First-principles data

P substituting for O (3-fold site) in a sheet of PdSeO3 (1 in 18) was studied in r²SCAN, where its lattice constant a equals 6.481 Å, its lattice constant b equals 7.221 Å, its height between the outermost atoms equals 5.682 Å, its mean distance from the doped site to its 3 nearest neighbours equals 1.972 Å and its change in area per atom equals -0.544 %.

Within HSE, MgCdZn2O4 (I-42m, no. 121) is found to have a lattice constant a of 4.727 Å and a lattice constant c of 9.271 Å.

hP12-WB2 (P63/mmc) was studied in r²SCAN, where its lattice constant a equals 3.013 Å and its lattice constant c equals 13.95 Å. When WB2 (P63/mmc) is measured, a = 2.984, c = 13.886 Å (polycrystal, powder XRD).

Within r²SCAN, Os2B3 (P6_3/mmc, no. 194) is found to have a lattice constant a of 2.928 Å and a lattice constant c of 12.88 Å. Measurements on Os2B3 (P63/mmc) find a = 2.909, c = 12.945 Å.

Within r²SCAN, Fe_Mn (site 2 of 3) in Mn3WO6 (R3, no. 146) (1 in 12) is found to have a lattice constant a of 5.269 Å, a lattice constant c of 14.01 Å, a mean distance from the doped site to its 6 nearest neighbours of 2.128 Å and a change in volume per atom of -0.706 %.

Within r2SCAN+rVV10, I_Te (next to 1 Nb and 2 W) in NbW2MoTe8 (Pmm2, no. 25) (1 in 16) is found to have a lattice constant a of 3.583 Å, a lattice constant b of 14.16 Å, a lattice constant c of 6.196 Å, a mean distance from the doped site to its 3 nearest neighbours of 2.791 Å and a change in volume per atom of 0.243 %.

Within r²SCAN, Mn_In in alpha′-Ag3In (Pm-3m, no. 221) (1 in 8) is found to have a lattice constant a of 4.173 Å, a mean distance from the doped site to its 12 nearest neighbours of 2.917 Å and a change in volume per atom of -0.842 %.

Within r²SCAN, Sn3Ge2Si (Pmm2) is found to have a lattice constant a of 4.285 Å, a lattice constant b of 4.296 Å and a lattice constant c of 18.40 Å.